crystal  space group  theory  remark  bulk modulus [GPa]  experimental value
Ta  Im-3m  PBE  -  196  bulk modulus 200 GPa (bcc)
fcc nickel  -  PBE  doubtful  202  bulk modulus 187.6 GPa (0 K)